DFT results

Mn2Ca2O5 (space group Pbam)
functional: r2SCAN+U
density: 4.35 g/cm³

MnWB2 (space group I-4m2)
functional: r2SCAN
remark: the magnetic order is undecided
largest atomic moment: 2.20 μB
magnetisation: 0.00 T
size of the spin polarisation at Fermi level: 0.0 %
lead of parallel spins over the best other order: -4 meV per magnetic atom

BaTeO3 (barium tellurite) (space group P2_1/m)
functional: HSE06
computed least direct gap: 3.89 eV
observed: smallest direct gap 3.8 eV (powder, diffuse reflectance)

PdNa2I4 (space group P4/m)
functional: r2SCAN+rVV10
density: 4.35 g/cm³
energy above competing phases: 97 meV/atom
cohesive energy: 2.65 eV/atom

Co5Sc (space group P6/mmm)
functional: r2SCAN
magnetic moment: 1.31 μB/atom

CuZn2GaSe4 (space group P-42m)
functional: r2SCANh
computed least direct gap: 1.41 eV
density: 5.42 g/cm³
energy above competing phases: 10 meV/atom

L21 InHfAu2
functional: r2SCAN
bulk modulus: 145 GPa

Cu2CaO4 (space group Cmmm)
functional: r2SCAN
magnetic moment: 0.00 μB/atom

Co3FeY2 (space group R-3m)
functional: r2SCAN
formation energy: -0.09 eV/atom

BiSrRb (space group P4/nmm)
functional: HSE06
computed least direct gap: 1.24 eV

HgLuNaF6 (space group P-62c)
functional: PBE0
volume: 12.1 Å³/atom

RhLi2H3 (space group Cmmm)
functional: r2SCAN
volume: 8.1 Å³/atom

BiB2O3F3 (space group P1)
functional: HSE06
computed band gap: 6.87 eV

TaTlO4 (space group I4_1/a)
functional: HSE06+D3
magnetic moment: 0.00 μB/atom

IrCuCa2O6 (space group P-1)
functional: r2SCAN
volume: 11.7 Å³/atom

Cs3CuBr2F3 (space group P2/m)
functional: r2SCAN
largest atomic moment: 0.69 μB
magnetisation: 0.00 T
lead of parallel spins over the best other order: -59 meV per magnetic atom